{"formula": "LuBi2O4Br", "sg": "P4/mmm", "xc": "r²SCAN+rVV10", "volume [Å³/atom]": 16.9, "experiment": "volume 16.82 Å³/atom (diffraction)"}
{"formula": "P2-sodium cobalt oxide (10-10)", "sg": "P63/mmc", "case": "nonmagnetic calculation", "xc": "r²SCAN", "ionization potential (IP) [eV]": 3.07}
{"formula": "ThB2C", "sg": "R-3m", "xc": "GGA-PBEsol", "bulk modulus B [GPa]": 192}
{"formula": "Ba2Sc2O5", "sg": "Pbam", "xc": "r²SCAN", "density [g/cc]": 5.24, "E_hull (compound itself excluded from the hull) [meV/atom]": 18, "E_coh [eV atom⁻¹]": 6.35}
{"formula": "A15 Ta3Sb (1 1 1)", "xc": "r²SCAN+rVV10", "E_surf [J/m^2]": 2.48}
{"formula": "BaGa12O19", "sg": "P63mc", "xc": "r²SCAN", "volume [Å³/atom]": 10.5}
{"formula": "MnGe2Se4", "sg": "Cm", "xc": "r²SCAN+rVV10", "volume [Å³/atom]": 22.4}
{"formula": "HfZr2N2", "sg": "P-3m1", "xc": "r²SCAN+rVV10", "bulk modulus B [GPa]": 201}
{"formula": "ZrTi2O", "sg": "Cmmm", "xc": "r²SCAN", "density [g/cc]": 5.69, "E_hull (compound itself excluded from the hull) [meV/atom]": -30, "E_coh [eV atom⁻¹]": 6.02, "electronic DOS g(E_F) [per eV per atom]": 0.58}
{"formula": "Ti3Al5", "sg": "P4/mmm", "xc": "r²SCAN", "remark": "the magnetic order is undecided", "largest atomic magnetic moment [μB]": 0.30, "saturation magnetization [T]": 0.00, "Fermi-level spin polarization magnitude [%]": 0.00, "E(lowest non-FM order) − E(FM) [meV per magnetic atom]": -3.3}
{"formula": "B-site ordered inverse spinel nickel ferrite", "sg": "P4122", "case": "ion: O, by: vacancy, directions: 3", "xc": "r²SCAN+U (on a learned potential's structures, which DFT didn't relax again where its forces were small, with any size correction from that potential's own relaxations)", "remark": "here with no correction for the supercell's size", "migration barrier E_m for 3D O diffusion by the vacancy mechanism [eV]": 1.16}
{"formula": "Zn3In2Te6", "sg": "R3", "xc": "r²SCAN+rVV10", "shallow-donor binding energy in the hydrogenic effective-mass approximation [meV]": 16.1, "orbit radius of a donor electron in the hydrogenic model [Å]": 39.2, "effective static dielectric constant seen by a point charge": 11.4}
{"formula": "rubidium triborate", "sg": "P212121", "xc": "r²SCAN", "net magnetization [μB per atom]": 0.00}
{"formula": "CsPrZnTe3", "sg": "Cmcm", "xc": "the study of doping limits (r²SCAN, against HSE06's band edges)", "upper limit of the Fermi level under n-type doping, measured down from the CBM [eV]": 0.30, "p-type doping limit relative to the valence band maximum [eV]": -0.31}
{"formula": "Sm3InS6", "sg": "Pnnm", "xc": "HSE", "remark": "4f levels left out", "calculated minimum direct band gap [eV]": 1.75, "bandgap calculated with spin–orbit coupling (SOC) [eV]": 1.72}
{"formula": "BaGa4O7", "sg": "C2/c", "xc": "r²SCAN", "bulk modulus B [GPa]": 96}